Computed values

ScNi4Ga [Cmmm] | PBEsol | electronic DOS in a window of about ±0.2 eV centered on the Fermi energy 0.609 states/eV per atom | polycrystalline shear modulus in the Voigt-Reuss-Hill approximation 78.03 GPa | E_Hill 203.0 GPa | direction-averaged ωp 3.945 eV | direction-averaged ρλ 12.68 10⁻¹⁶ Ω m² | ν_VRH 0.300
SrNiSn2Ge [I4mm, no. 107] | HISS | electronic DOS in a window of about ±0.2 eV centered on the Fermi energy 0.238 states/eV per atom
AuAgZn2 [Fm-3m, no. 225] | optB88-vdW | electronic DOS in a window of about ±0.2 eV centered on the Fermi energy 0.237 states/eV per atom | ⟨vF⟩ 14.53 10⁵ m/s
Cs2NaZnF6 [Fm-3m, no. 225], at 8 GPa | LDA (remark: doubtful: the average over energy may be far from the value at the Fermi level itself, and can even change the other way) | electronic DOS in a window of about ±0.2 eV centered on the Fermi energy 1.040 states/eV per atom
Ti2ReB2 [P4/mbm] | rev-vdW-DF2 | electronic DOS in a window of about ±0.2 eV centered on the Fermi energy 0.256 states/eV per atom
YNb2Ge2 [I4/mmm], on the lattice of YV2Ge2 | WC | electronic DOS in a window of about ±0.2 eV centered on the Fermi energy 0.306 states/eV per atom
AuSn2Sb [R-3m, no. 166], +3% biaxial strain in the (0001) plane, other dimensions held | LAK | electronic DOS in a window of about ±0.2 eV centered on the Fermi energy 0.407 states/eV per atom | ⟨vF⟩ 9.677 10⁵ m/s | strain energy per atom 12.55 meV atom⁻¹ | average in-plane stress (tensile positive) 2.170 GPa
cobalt disilicide [I4/mcm, no. 140] | optB88-vdW | electronic DOS in a window of about ±0.2 eV centered on the Fermi energy 0.352 states/eV per atom
CaAu2In [Fm-3m, no. 225] | TPSS | electronic DOS in a window of about ±0.2 eV centered on the Fermi energy 0.379 states/eV per atom | ⟨vF⟩ 9.767 10⁵ m/s
YRuGa [P-62m, no. 189], on the lattice of ScRuGa | r2SCAN | electronic DOS in a window of about ±0.2 eV centered on the Fermi energy 0.601 states/eV per atom
MgLaScCd [F-43m, no. 216], +2% uniaxial strain along [100] | TM | electronic DOS in a window of about ±0.2 eV centered on the Fermi energy 1.175 states/eV per atom | ⟨vF⟩ 2.490 10⁵ m/s | strain energy per atom 1.613 meV atom⁻¹ | axial stress under uniaxial loading (tensile positive) 1.202 GPa
TiVN [P4/mmm] | r2SCAN | electronic DOS in a window of about ±0.2 eV centered on the Fermi energy 0.729 states/eV per atom | ⟨vF⟩ 2.964 10⁵ m/s | direction-averaged ωp 4.656 eV | ωp (basal plane) 4.635 eV | Drude plasma frequency for light polarized along c 4.698 eV | direction-averaged ρλ 9.024 10⁻¹⁶ Ω m²
Pd2In3 [P-3m1, no. 164], +2% uniaxial strain along [11-20] | LDA | electronic DOS in a window of about ±0.2 eV centered on the Fermi energy 0.294 states/eV per atom | strain energy per atom 2.382 meV atom⁻¹ | axial stress under uniaxial loading (tensile positive) 1.981 GPa
LaNi2Ge2 [I4/mmm, no. 139] | r2SCAN+SOC | electronic DOS in a window of about ±0.2 eV centered on the Fermi energy 0.775 states/eV per atom
Hf3RuCd2 [P4/mmm] | PBEsol | electronic DOS in a window of about ±0.2 eV centered on the Fermi energy 0.726 states/eV per atom | polycrystalline shear modulus in the Voigt-Reuss-Hill approximation 48.08 GPa | E_Hill 128.2 GPa | C11 195.3 GPa | C12 99.10 GPa | C13 110.2 GPa
L12 Ni3Co [Pm-3m, no. 221], +2.4% biaxial strain in the (001) plane | HSE06 (remark: doubtful: the cells may be in different spin or electronic states, so their differences needn't come from the stated change) | electronic DOS in a window of about ±0.2 eV centered on the Fermi energy 0.334 states/eV per atom | near-EF spin polarization -40.04 % | largest local magnetic moment (spin contribution) 2.329 Bohr magnetons | strain energy per atom 45.70 meV atom⁻¹ | average in-plane stress (tensile positive) -0.661 GPa [experiment: unstrained Ni3Co (alloy, Fm-3m): ordered moment = 1.9 μB (for Co, neutron diffuse scattering)]
La2ScGa2 [Immm, no. 71] | r2SCAN+SOC | electronic DOS in a window of about ±0.2 eV centered on the Fermi energy 0.919 states/eV per atom
Ta3MoAs4 [C2, no. 5] | HSE06 | electronic DOS in a window of about ±0.2 eV centered on the Fermi energy 0.373 states/eV per atom
AgInGa2 [Pmm2, no. 25] | v2-sregTM (remark: doubtful) | electronic DOS in a window of about ±0.2 eV centered on the Fermi energy 0.414 states/eV per atom | ⟨vF⟩ 9.034 10⁵ m/s
BaAs2N [C2/m, no. 12] | r2SCAN | electronic DOS in a window of about ±0.2 eV centered on the Fermi energy 0.040 states/eV per atom
NiAs-type IrSn [P63/mmc] | MS1 | electronic DOS in a window of about ±0.2 eV centered on the Fermi energy 0.392 states/eV per atom | ⟨vF⟩ 8.062 10⁵ m/s
Sc4SiSe3 [I4/mmm, no. 139], +2% uniaxial strain along [100] | WC | electronic DOS in a window of about ±0.2 eV centered on the Fermi energy 0.438 states/eV per atom
Hf3C2 [P-3m1] | PBEsol | electronic DOS in a window of about ±0.2 eV centered on the Fermi energy 0.474 states/eV per atom
NiAs-type ScTe [P63/mmc] | HSE06 | electronic DOS in a window of about ±0.2 eV centered on the Fermi energy 0.515 states/eV per atom